First-principles data

HSE06 hybrid DFT run on PbInN (space group #129) finished: enthalpy of formation = 0.63 eV/atom
r2SCAN meta-GGA run on Na3WO3F3 (space group R3), +2.4% uniaxial strain along [0001], other dimensions held finished: average distance from each atom to its closest neighbor = 2.034 Å, minimum distance from W to its nearest neighbors = 1.771 Å, maximum first-shell bond length around tungsten = 1.771 Å
vdW-DF2 run on KHI2 (space group #166) (remark: doubtful: it relaxed to a cell whose proportions differ from the given one's by over 8%) finished: lowest optical phonon frequency at Γ (imaginary shown as negative) = 42.10 cm-1
MS0 run on Ga2S2Te (space group #109) finished: cell volume per atom = 26.4 Å3/atom
DFT (PBEsol) run on Ti2Ru3Sn (space group P-3m1) (remark: without LO-TO splitting) finished: maximum zone-center phonon frequency (no LO-TO splitting) = 264 cm-1
r2SCAN meta-GGA run on In2AlBAs4 (space group Amm2), +2.25% biaxial strain in the (001) plane, other dimensions held finished: lowest optical phonon frequency at Γ (imaginary shown as negative) = 51.27 cm-1
HISS run on Ta2Ni2Sn (space group #65) finished: elastic-constant Debye temperature TD = 329.3 K
HSE06 hybrid DFT run on Zn2GaAl (space group #12) finished: density of electronic states g(E) within roughly 0.2 eV on either side of the Fermi level = 0.281 states/eV per atom, mean Fermi speed = 14.58 10⁵ m/s
HSE06 hybrid DFT run on Na2AcYTe2S2 (space group #10) finished: calculated bandgap = 2.33 eV
vdW-DF-C09 run on RbAgO2 (space group Pmmm), on the lattice of KAgO2 finished: calculated bandgap = 0.52 eV
DFT (PBEsol) run on LuCuO2 (space group P63/mmc) finished: lowest optical phonon frequency at Γ (imaginary shown as negative) = 28.20 cm-1, relative permittivity εr (electronic contribution, averaged over directions) = 5.245, long-wavelength refractive index n∞ averaged over polarisation directions = 2.290, linear birefringence (e-ray index minus o-ray index) = -0.155
GFN1-xTB (tight binding) run on white tin (tin) finished: cell volume per atom = 22.3 Å3/atom [experiment: volume 27.05 Å³/atom (diffraction)]
HSE06 hybrid DFT run on Cs2KInBr4 (space group #10) finished: calculated direct band gap = 3.972 eV
PET-OMat-S (machine-learned potential) run on WCu2 (space group I4/mmm) finished: lowest optical phonon frequency at Γ (imaginary shown as negative) = 130.8 cm-1
r2SCAN meta-GGA run on Zr5AlC2 (space group #187) finished: ρ(300 K) = 56.0 micro-ohm cm
DFT (PBEsol) run on Ba3P2O2Te6 (space group #164) finished: modulus of rigidity (Hill average) = 5.45 GPa, aggregate Young's modulus Y (VRH) = 15.30 GPa, elastic stiffness c11 = 26.88 GPa, elastic stiffness c12 = 23.42 GPa, elastic stiffness c13 = 18.60 GPa, elastic stiffness c33 = 76.80 GPa
DFT (PBEsol) run on Na4SrAs2 (space group #166) (remark: without LO-TO splitting) finished: maximum zone-center phonon frequency (no LO-TO splitting) = 225 cm-1
SCAN+rVV10 run on Y2CoZnC (space group #123) finished: density of electronic states g(E) within roughly 0.2 eV on either side of the Fermi level = 0.540 states/eV per atom
rSCAN run on RuIrCu (space group #129) (remark: doubtful: it includes the strain energy of another functional's geometry) finished: enthalpy of formation = 0.05 eV/atom
HSE06 hybrid DFT run on Ge2Sn7C (space group #160) finished: density of electronic states g(E) within roughly 0.2 eV on either side of the Fermi level = 0.109 states/eV per atom
CAM-B3LYP run on Ag2Al2Se2TeS (space group #1), pressurized to 6 GPa finished: calculated direct band gap = 5.143 eV
HSE06 hybrid DFT run on Ba4TeO3 (space group Pm-3m) finished: electron effective mass = 0.45 m0
TM run on NbCu2Al3 (space group P4/mmm) finished: cell volume per atom = 14.0 Å3/atom
r2SCAN meta-GGA run on InGaBP3 (space group P63mc), -1% biaxial strain in the (0001) plane (remark: without LO-TO splitting) finished: maximum zone-center phonon frequency (no LO-TO splitting) = 703 cm-1
HSE06+D3(BJ) run on tantalum diselenide (space group #166), +1% (0001) biaxial strain finished: calculated bandgap = 0.00 eV [experiment: unstrained TaSe2 (2H, P63/mmc): band gap 0 eV (a metal, no gap)]
HSE06 hybrid DFT run on Ca5Se4Te (space group Immm) finished: calculated direct band gap = 2.789 eV, directional harmonic mean hole mass ⟨1/mh*⟩⁻¹ = 0.426 m0, modulus of rigidity (Hill average) = 32.35 GPa, aggregate Young's modulus Y (VRH) = 79.18 GPa, ν_VRH = 0.224, speed of sound (longitudinal, polycrystalline) = 4.832 km/s
HSEsol run on AgIr2Cu (space group #123) (remark: without LO-TO splitting) finished: maximum zone-center phonon frequency (no LO-TO splitting) = 244 cm-1
B1WC run on 3R-molybdenum ditelluride, pressurized to 1.5 GPa finished: calculated bandgap = 1.33 eV [experiment: MoTe2 (2H) at ambient pressure: band gap 1.0 eV (bulk, approximate value)]
r2SCAN meta-GGA run on CuCNSe (space group P63mc) finished: cell volume per atom = 19.6 Å3/atom
r2SCAN meta-GGA run on V3Cr (space group #123), at the lattice parameters of Ta3Cr (remark: doubtful) finished: average distance from each atom to its closest neighbor = 2.765 Å, mean radius of the first coordination shell around the vanadium site = 2.941 Å
HSE06 hybrid DFT run on CdSnPAs (space group I212121), +2% biaxial strain in the (100) plane finished: cell volume per atom = 27.3 Å3/atom
evGW0@r2SCAN run on α-sodium azide finished: calculated bandgap = 7.90 eV